First-principles data

## Co3Ni2Si10 (C2/m), +2% uniaxial strain along [001]
r2SCAN results
cell volume per atom: 12.8 Å3/atom

## trigonal GaB2N2Sb (P3m1)
LDA results
cell volume per atom: 11.5 Å3/atom

## Pd2TeSe3 (P21), +2.4% biaxial strain in the (010) plane
MACE-MPA-0 (machine-learned potential) results
cell volume per atom: 22.2 Å3/atom

## monoclinic yttrium scandium nitride YSc2N3 (C2/m)
PBE results
cell volume per atom: 12.6 Å3/atom

## trigonal Ge5C7 (P3m1)
r2SCAN+rVV10 results
cell volume per atom: 11.3 Å3/atom

## orthorhombic Mg3PAs (Pmm2)
SevenNet-l3i5 (machine-learned potential) results
cell volume per atom: 23.2 Å3/atom

## Li2BiNbO6 (R3)
PET-OMat-S (machine-learned potential) results
cell volume per atom: 11.6 Å3/atom

## rock-salt LiCl (Fm-3m)
PBE+D3 results
cell volume per atom: 16.4 Å3/atom
measured: volume 17.00 Å³/atom (diffraction)